Calculated properties

SnAgRbCl$_{6}$ in P312, No. 149, constrained to the CsAgSnCl$_{6}$ lattice
functional: DSH
computed smallest direct gap: 6.059 eV

PbCs$_{2}$Cl$_{2}$At$_{2}$ in I4/mmm, No. 139, under 1.5 GPa
functional: rSCAN
computed smallest direct gap: 2.555 eV

CaKRbH$_{4}$ in I4mm, No. 107, shear strain of +3.6% between the [001] and [100] directions
functional: r²SCAN
computed smallest direct gap: 3.850 eV

Ca₃SbIBr₂ in P4/mmm
functional: B1WC
computed smallest direct gap: 2.204 eV

Ca$_{2}$SbI in R$\bar{3}$m, No. 166, constrained to the Pb$_{2}$SbI lattice
functional: HSE
computed smallest direct gap: 2.128 eV

fluorite CaF$_{2}$, +1% (110) biaxial strain
functional: HSE
computed smallest direct gap: 9.543 eV
measured: unstrained CaF2 (Fm-3m): smallest direct gap = 12.1 eV (far-UV reflectance)

Ga$_{2}$Rb$_{2}$SiGe in P$\bar{6}$m2, No. 187, +2% (0001) biaxial strain
functional: HSE
computed smallest direct gap: 0.606 eV
energy relative to the unstrained cell: 8.962 meV/atom
mean in-plane stress, positive in tension: 2.283 GPa

γ-GaSe in R3m
functional: PBE0
computed smallest direct gap: 2.519 eV
measured: band gap = 2.0 eV